Simulation summary

[GFN1-xTB (tight binding)] InGa4PAs4 [R3m], at a pressure of 3 GPa (remark: without LO-TO splitting): highest Γ-point phonon frequency = 348 cm-1
[DFT (PBEsol)] MoW3 [Immm] (remark: without LO-TO splitting): highest Γ-point phonon frequency = 253 cm-1
[LC-ωPBE] ZnTiIrGa [F-43m]: calculated Eg = 4.6 eV
[DFT (PBEsol)] YTaO4 (yttrium tantalate) [Cmc2_1]: lowest zone-center optical phonon frequency (negative if imaginary) = 68.95 cm-1, direction-averaged optical dielectric constant = 4.833, mean long-wavelength refractive index = 2.198
[DFT (r2SCAN)] V4CoZn [P4/mmm]: calculated Eg = 0.0 eV
[hybrid DFT (HSE06)] Na2YScTe4 [P2/m]: E_f = -1.5 eV per atom
[rVV10] HgSe [Pnma], -2.25% biaxial strain in the (100) plane: calculated Eg = 0.0 eV [lab value: unstrained HgSe (F-43m): band gap = 0.0 eV (zero-gap material)]
[OFR2] GaAlB2N4 [Amm2], -0.8% biaxial strain in the (001) plane: strain energy = 1.749 meV/atom, average in-plane normal stress (+ tensile, − compressive) = -3.873 GPa
[vdW-DF-cx] ZrRh2Li [P4/mmm]: atomic volume = 15 Å³ per atom
[HSEsol] CaLaAgGa [F-43m] (remark: without LO-TO splitting): highest Γ-point phonon frequency = 175 cm-1
[PET-MAD-S 1.6 (machine-learned potential)] Si [Ia-3], -1.6% biaxial strain in the (001) plane: strain energy = 5.665 meV/atom, average in-plane normal stress (+ tensile, − compressive) = -3.168 GPa
[DFT-LDA] CsO4Br [F-43m]: Hill-averaged Poisson ratio = 0.302, polycrystalline P-wave velocity = 3.273 km s⁻¹, polycrystalline transverse sound velocity = 1.744 km s⁻¹, θD^el = 216.5 K
[rMS-RPBEl] Pt5Al3 [Cmmm] (remark: doubtful: it includes the strain energy of another functional's geometry): E_f = -1.0 eV per atom [lab value: Pt5Al3 (Pbam): formation enthalpy = -0.9121 eV/atom (quoted from the de Boer and Pretorius compilations)]
[DFT (r2SCAN)] NbAgCo2Ni2 [Imm2] (remark: doubtful): Voigt–Reuss–Hill shear modulus = 82.88 GPa, E_Hill = 217.3 GPa, ω_max(Γ) of the simulation cell = 382.1 cm-1, mixing enthalpy with respect to F-43m NbAgCo4 and F-43m NbAgNi4 = 32.13 meV/atom, Hill-averaged Poisson ratio = 0.311, polycrystalline P-wave velocity = 5.619 km s⁻¹
[hybrid DFT (HSE06)] TiV3In2C2 [P3m1]: calculated Eg = 0.0 eV
[hybrid DFT (HSE06)] Sn2SiGe2 [R3m]: calculated Eg = 0.0 eV
[hybrid DFT (HSE06)] CaAg2GaGe [I4mm], constrained to the SrAg2GaGe lattice (remark: without LO-TO splitting): highest Γ-point phonon frequency = 212 cm-1
[hybrid DFT (HSE06)] CaCo2B2O [I4/mmm]: N(E) within ~0.4 eV of EF = 0.100 states/eV per atom, ω_max(Γ) of the simulation cell = 645.4 cm-1
[DFT (r2SCAN)] Mo3Ru4Al [Cmmm]: N(E) within ~0.2 eV of EF = 0.591 states/eV per atom
[DFT (r2SCAN)] RbAcS2 [P6_3/mmc]: lowest zone-center optical phonon frequency (negative if imaginary) = 29.29 cm-1, direction-averaged optical dielectric constant = 4.037, mean long-wavelength refractive index = 2.009, refractive index difference ne − no = -0.188
[DFT (PBEsol)] Y2ZrScSn4 [Cm]: polycrystalline P-wave velocity = 4.487 km s⁻¹, polycrystalline transverse sound velocity = 2.448 km s⁻¹, θD^el = 279.6 K
[DFT (r2SCAN)] Pd2CuZn5 [I4/mmm]: D_calc = 9.220 g/cm³, mean NN distance = 2.656 Å, a-axis lattice constant = 5.456 Å, c lattice constant = 7.300 Å, average Pd-site bond length (12 nearest neighbors) = 2.680 Å
[DFT (r2SCAN)] HfTiRuPtSb2 [Cc], +2.4% uniaxial strain along [010] (remark: doubtful): static dielectric constant ε0 = 25
[hybrid DFT (HSE06)] VPdS2 [R-3m]: calculated Eg = 0.0 eV
[CAM-B3LYP] In7As5Sb2 [I-4m2] (remark: doubtful: the k-mesh, or the interpolation on it, may be too coarse): calculated Eg = 3.4 eV
[DFT (PBEsol)] HfZn2Sb [I-4m2]: electrical resistivity at 300 K = 21 uOhm cm
[PBEsol+DMFT] Ir2RhCo2 [Cmcm]: largest persistent d-electron local moment in the paramagnet = 0.561 μ_B, largest equal-time local magnetic moment of any d shell = 1.580 μ_B, quasiparticle mass enhancement = 1.577
[r2SCAN+D3(BJ)] MgThIBr5 [Cm]: mean bond length at the I site for 2-fold coordination = 3.003 Å, mean bond length at the Br site for 2-fold coordination = 2.774 Å
[sX-LDA] Au2Si [Cmc2_1]: N(E) within ~0.2 eV of EF = 0.117 states/eV per atom
[rVV10] BiIn2SbTe6 [Cm]: lowest zone-center optical phonon frequency (negative if imaginary) = 31.83 cm-1
[hybrid DFT (HSE06)] AlZr4InC2 [P-6m2]: calculated Eg = 0.0 eV
[LAK] Cs2TeBr4I2 [I4/mmm]: atomic volume = 41 Å³ per atom